Compound; Symmetry; measured; Method; Cell volume per atom [Å3/atom]
Fe5B6; No. 65; -; r2SCAN meta-GGA; 8
Ca2MnTaO6; No. 11; -; r²SCAN+U; 12
wurtzite-stannite copper cadmium germanium sulfide; No. 31; volume 19.85 Å³/atom (diffraction); r2SCAN meta-GGA; 20
YHfNi; No. 129; -; r2SCAN meta-GGA; 21
Ni3Cu13; No. 38; -; r2SCAN meta-GGA; 11
CoZn3; No. 139; -; r2SCAN meta-GGA; 13
La3YO6; R-3; -; HSE06 hybrid DFT; 17
ZrV3O9; No. 9; -; HSE06 hybrid DFT; 17
HfGeTe4; No. 36; volume 29.03 Å³/atom (290 K, diffraction); rev-vdW-DF2; 29
Ba2GdCu3O6; No. 123; -; r²SCAN+U; 15
YVO4 (yttrium vanadate); No. 141; volume 13.28 Å³/atom (diffraction); r2SCAN meta-GGA; 13
Ti3SnO; No. 221; -; r2SCAN meta-GGA; 15
LaCo2Ga; Pmma; -; GGA-PBEsol; 17
CaAg4Al2; No. 139; -; r2SCAN meta-GGA; 19
Au2Sb3; No. 166; -; optB86b-vdW; 24
FeCo6; No. 12; -; r2SCAN meta-GGA; 11
MnNi4; No. 87; -; r2SCAN meta-GGA; 11
Ca2Ni7; No. 166; -; r2SCAN meta-GGA; 14
Cu4ZrSe4; No. 215; -; r2SCAN meta-GGA; 21
cubic boron monoarsenide; -; volume 13.63 Å³/atom (diffraction); r2SCAN meta-GGA; 14
HfTi3N; No. 31; -; r2SCAN meta-GGA; 16
Li3BP2O8; No. 2; volume 9.97 Å³/atom (293 K, diffraction); r2SCAN meta-GGA; 10
CdSnGeAsP; P1; -; r²SCAN+rVV10; 24
LiLa12Co6; Im-3; -; r2SCAN meta-GGA; 28